Formula, Symmetry, System, measured, Functional, Remark, Result
YMoAs3, "P2_1/m, No. 11", -, -, DFT-HSE06, -, calculated band gap 0.00 eV
CaY2Cu, "P4/mmm, No. 123", -, -, r2SCAN+SOC, -, density of states within about 0.4 eV of the Fermi energy 1.027 states/eV per atom
B1 CdO(0 0 1), -, 16.5-Å-thick slab, -, DFT-r2SCAN, -, average distance from each atom to its closest neighbor 2.358 Å; distance between the top and bottom atomic planes of the slab 14.19 Å; separation of the closest pair of atoms 2.350 Å
Ta2PtPd4(0 0 1), "C2/m, No. 12", 12.6-Å-thick slab, -, DFT (LDA), doubtful: it includes the strain energy of another functional's geometry, E_surf 3.04 J m-2
Sr3As2, C2/m, "Se substituting for As, 1 in 14", -, DFT-HSE06, doubtful, net magnetic moment of the simulation cell (spin only) 1 μ_B
Ir5AuZn6, "Immm, No. 71", "neutral Ir vacancy defect (VIr) (site 1 of 3), 24-atom cell, chemical potentials of the pure elements", -, DFT-PBEsol, -, E_f 0.18 eV
InSbO3, "R-3, No. 148", "freestanding sheet, 3 layers thick", -, DFT-r2SCAN, -, conduction-band effective mass 1.91 mₑ
β-BiFeO3(1 0 0), "Pnma, No. 62", 5.5-Å-thick slab, -, r2SCAN+rVV10, not the ground state, ionisation energy 5.16 eV
hexagonal InGaO3, P63/mmc, "V substituting for Ga, 1 in 6", -, DFT-PBEsol, -, ΔE_sub -0.09 eV
kawazulite (Bi2Te2Se), -, -, "band gap 0.3 eV (kawazulite, rhombohedral tetradymite-type, single crystal, 295 K, infrared reflectance with Kramers-Kronig analysis)", optB88-vdW, -, calculated largest spacing between adjacent energy levels near the Fermi level 0.294 eV; calculated electronic gap between occupied and empty levels 0.294 eV
Ir2Si(0 0 1), "Pnma, No. 62", 15.3-Å-thick slab, -, optB86b-vdW, -, vacuum work function 5.23 eV
GaAlBAs2P, "C2, No. 5", -, -, WC, doubtful: it includes the strain energy of another functional's geometry, ΔHf -0.14 eV atom⁻¹